Simulation summary

[DFT-PBEsol] Sc2AlN3 in #71, -1% strain applied along the [001] axis: wavenumber of the lowest-lying optical phonon at the Brillouin zone centre (negative if imaginary) = 99.29 cm⁻¹
[WC] damiaoite (PtIn2), +1.5% strain applied along the [110] axis: wavenumber of the lowest-lying optical phonon at the Brillouin zone centre (negative if imaginary) = 129.8 cm⁻¹
[PBEsol+D3(BJ)] chalcopyrite silver aluminum selenide, at 0.5 GPa: cell volume per atom = 23.2 Å^3/atom [experiment: AgAlSe2 (I-42d) at ambient pressure: volume = 23.83 Å³/atom (diffraction)]
[RPA@r²SCAN] MoW2B6 in #166: formation energy per atom = -0.13 eV per atom
[r²SCAN+rVV10] Ba4FeCuO6 in #12: cell volume per atom = 17.3 Å^3/atom
[mBEEF] SrAgSi3 in #107: cell volume per atom = 19.5 Å^3/atom
[rVV10] InAl2SeS2 in C2/m: formation energy per atom = -0.78 eV per atom
[LAK] CsYSe2 in #166: harmonic mean of the directional hole effective masses = 0.529 m_0